Al3GaO6 (space group Pc)
functional: LMBJ
theoretical VBM–CBM gap: 6.51 eV
expt.: Al3GaO6 (alloy, R-3c): band gap 7.88 eV (film, XPS energy-loss onset)

CaHgO2 (space group R-3m)
functional: DD-r2SCANH
theoretical VBM–CBM gap: 4.79 eV

Mo2RhC (space group P6_3/mmc)
functional: HSE06
theoretical VBM–CBM gap: 0.00 eV

W4Si3Ge (space group C2/m), lattice fixed to that of Ti4Si3Ge
functional: HSE06
theoretical VBM–CBM gap: 0.00 eV

InAl3PAs3 (space group Pmm2)
functional: PBEsol
theoretical VBM–CBM gap: 1.17 eV

SrCoF6 (space group R-3m), +2.25% strain applied along the [1-100] axis
functional: HSE06
remark: doubtful: a missing or small moment may come from starting with too little spin, or none
theoretical VBM–CBM gap: 3.10 eV

FeIn2 (space group Fmmm), on the lattice of FeSn2
functional: HSE06
theoretical VBM–CBM gap: 0.00 eV

MoN2F4 (space group P-1), -0.8% uniaxial strain along [100]
functional: HISS
theoretical VBM–CBM gap: 3.34 eV

Ta4W3 (space group I4/mmm)
functional: HSE06
theoretical VBM–CBM gap: 0.00 eV

MgScS2 (space group R-3m)
functional: HISS
theoretical VBM–CBM gap: 0.00 eV

Na3TeO3F3 (space group R3)
functional: MS0
theoretical VBM–CBM gap: 3.10 eV

Al2NP (space group Pmc2_1), at 12 GPa
functional: DD-RSH-CAM
theoretical VBM–CBM gap: 1.48 eV

WNb2S2Se4 (space group P3m1)
functional: r2SCAN+rVV10
theoretical VBM–CBM gap: 0.00 eV

FrAu2CuTe2 (space group C2/m)
functional: r2SCAN
theoretical VBM–CBM gap: 1.13 eV

HfPtS4 (space group P-3m1), -2% biaxial strain in the (0001) plane
functional: HSE06+D3
theoretical VBM–CBM gap: 1.43 eV

rhombohedral perovskite BiAlO3
functional: PBEsol
theoretical VBM–CBM gap: 2.81 eV

Na2MgZrTe4 (space group P2/m)
functional: MS0
theoretical VBM–CBM gap: 0.41 eV

SrGe4O9 (space group C2), lattice fixed to that of CaGe4O9
functional: HISS
theoretical VBM–CBM gap: 6.69 eV

CdHg2ZnTe4 (space group P-4m2)
functional: GW (G₀W₀@HSE06)
theoretical VBM–CBM gap: 0.91 eV

CuAu-ordered GaAlAs2
functional: optPBE-vdW
theoretical VBM–CBM gap: 0.77 eV

Cu2VTeS3 (space group Cm), -0.75% biaxial strain in the (001) plane
functional: HSE06+D3(BJ)
theoretical VBM–CBM gap: 0.00 eV

SrCu4Ag (space group R3m)
functional: HSE06
theoretical VBM–CBM gap: 0.00 eV

HfNbN2 (space group P-6m2), 3 + 3 superlattice
functional: rVV10
theoretical VBM–CBM gap: 0.00 eV

TiNbMoIr (space group F-43m)
functional: SCAN
theoretical VBM–CBM gap: 0.00 eV